Measurements on unstrained Zn (hcp, P63/mmc) find a = 2.66, c = 4.96 Å and a density of 7.14 g/cm³ (293 K). According to GGA-PBEsol, hcp zinc (+1% uniaxial strain along [0001]) has a lattice constant a of 2.607 Å, a lattice constant c of 4.845 Å, a density of 7.613 g/cm³, a mean distance to the nearest neighbour of 2.607 Å, a shortest distance from Zn to its first shell of neighbours of 2.607 Å and a longest distance from Zn to its first shell of neighbours of 2.852 Å. At the r²SCAN level, Ti4Pt3NiSi8 (No. 6) shows a formation energy of -0.5 eV per atom. According to LDA, ordered GaSe0.5S0.5 (No. 187) (-2.4% biaxial strain in the (0001) plane) has a hole mass (harmonic mean over directions) of 0.333 m_e, an energy relative to the unstrained cell of 12.02 meV/atom and a mean in-plane stress, positive in tension of -3.570 GPa. According to PBE+D3(BJ), ZrSeTe (No. 187) (on the lattice of WSeTe) has a mean distance to the nearest neighbour of 2.758 Å and a mean distance from the Zr site to its 6 nearest neighbours of 2.758 Å. At the HSE06@PBE level, ordered WS1.25Se0.75 (No. 6) (+0.5% biaxial strain in the (001) plane) shows a calculated band gap of 1.3 eV. At the r²SCAN level, FeTe2 (iron ditelluride) (No. 164) shows a magnetic moment of 0.6 μB per atom. According to GGA-PBE, a sheet of PbBr2 has a calculated band gap of 2.7 eV. At the LAK level, MnCoSn2 (Fm-3m) (remark: not the ground state) shows a magnetic moment of 1.1 μB per atom. According to PET-OMat-S (machine-learned potential), ordered PdVGe0.5Si1.5 (No. 6) has a formation energy of -0.3 eV per atom. At the GGA-PBE level, Mn6TeSe5 (No. 155) shows a formation energy of -0.4 eV per atom. When unstrained SrZn13 (Fm-3c) is measured, the volume is 16.37 Å³/atom (diffraction). At the GGA-PBEsol level, SrZn13 (Fm-3c) (-3% biaxial strain in the (001) plane) shows a volume of 15 Å³ per atom. Measurements on YbMg2Bi2 (P-3m1) find a band gap of 0.3 eV (powder, thermal gap from Arrhenius fit of intrinsic resistivity). According to HSE, YbMg2Bi2 (P-3m1) (remark: 4f levels left out) has a calculated smallest direct gap of 0.904 eV. At the SevenNet-0 (machine-learned potential) level, Sr3HfZr2O9 (No. 123) shows a lowest optical phonon at the zone centre (negative if imaginary) of -68.40 cm⁻¹. In the lab, unstrained TiN (Fm-3m) shows a volume of 9.49 Å³/atom (diffraction). According to MEAM (force field), TiN (titanium nitride) (+2% uniaxial strain along [001]) has a volume of 10 Å³ per atom. According to GW (G0W0 from PBE), Ga2AlP3 (No. 119) (at 4 GPa) has a calculated smallest direct gap of 2.450 eV. At the r²SCAN level, HfZrTiN3 (No. 44) shows a density of states within about 0.2 eV of the Fermi level of 0.369 states/eV per atom.